Within PBE, Zn4InGaO7 [P63/mmc] is found to have an electron effective mass m* of 0.17 m_0.
Within PBE+D3(BJ), SiPCl [#1] (+1.6% uniaxial deformation along [001]) (remark: doubtful: it relaxed to a cell whose proportions differ from the given one's by over 8%) is found to have an electron effective mass m* of 0.85 m_0.
O3-NaRhO2 [R-3m] was studied in PBEsol, where its theoretical direct band gap equals 1.366 eV. As measured, NaRhO2 (R-3m) has a band gap of 1.8 eV (298 K, UV-vis diffuse reflectance).
Hg3Sb2P4 [P-43m] was studied in MACE-MPA-0 (machine-learned potential), where its average volume per atom equals 26.6 Å³ per atom.
SiC [#119] (+1% isotropic strain within the (001) plane) was studied in r2SCAN, where its average volume per atom equals 10.8 Å³ per atom. In experiments on unstrained SiC (R3m), the volume is 10.34 Å³/atom (diffraction).
Within r2SCAN, a two-dimensional crystal of ordered InTe0.25Se0.25S0.5 (remark: doubtful) is found to have an EA of 4.13 eV.
zinc blende InSb [#216] was studied in PBE, where its incompressibility equals 37 GPa. As measured, it has a bulk modulus of 48.1 GPa (single crystal, 0 K, ultrasonic pulses).
Within PET-OMat-S (machine-learned potential), Ru2CoPdSi8 [#160] is found to have a heat of formation of -0.32 eV atom⁻¹.
Ga3AlSb4 [Pmm2] (+1.5% uniaxial strain along [010]) was studied in PET-MAD-S 1.6+D3(BJ) (machine-learned potential), where its average volume per atom equals 28.8 Å³ per atom.
Mo5CrN6 [#12] (-3% isotropic strain within the (001) plane) was studied in LDA, where its theoretical band gap Eg equals 0.00 eV.
YNbN2S [#187] (ε = +1% along [0001], all other strain components zero) was studied in PBEsol, where its strain-induced change in total energy equals 0.921 meV per atom and its uniaxial tensile stress (negative in compression) equals 2.237 GPa.
Within PBEsol, Ba2NbTiO6 [#123] is found to have a lowest zone-center optical phonon frequency (negative if imaginary) of 97.89 1/cm.
Within PBE, Sr2ZrMnO6 [#123] (remark: not the ground state) is found to have an average volume per atom of 13.1 Å³ per atom.
Within PBEsol, ordered Sn0.5Ge0.25Si0.25O2 [#65] (-2% uniaxial deformation along [010]) is found to have a lattice constant a of 6.350 Å, a b of 6.362 Å, a cell length c of 6.056 Å, a theoretical density of 6.329 g/cm3, a mean nearest-neighbor separation of 1.860 Å and a minimum first-shell coordination distance d_min of Si of 1.779 Å.
Within PBE, NaCuSn [#194] is found to have a lattice constant a of 4.728 Å, a cell length c of 6.295 Å, a theoretical density of 5.595 g/cm3 and a mean nearest-neighbor separation of 2.869 Å.
Within LDA, La2SSe2 [#187] (-0.5% isotropic strain within the (10-10) plane) is found to have a strain-induced change in total energy of 0.409 meV per atom and an average in-plane stress (σxx + σyy)/2 (tensile > 0) of -0.345 GPa.